Mg3V2Se8 (R-3m) by HSE06 -> calculated smallest direct gap 1.070 eV
AgTaI6 (C2/m) by rev-vdW-DF2 (remark: doubtful: the gap is so narrow that the bands may be crossed or inverted) -> calculated smallest direct gap 0.054 eV
C$_4$H$_{10}$Cl$_2$N$_6$O$_4$Zn (#14) by HSE06 -> calculated smallest direct gap 6.327 eV
MgTa$_2$O$_6$ (#136), under uniaxial strain of -1.5% in the [110] direction by HSE06 -> calculated smallest direct gap 4.562 eV, hole mass (harmonic mean over directions) 1.817 m_e, energy relative to the unstrained cell 3.070 meV/atom, uniaxial stress, positive in tension -5.819 GPa; vs experiment: unstrained MgTa2O6 (P42/mnm): band gap 4.28 eV (absorption edge in optical transmission)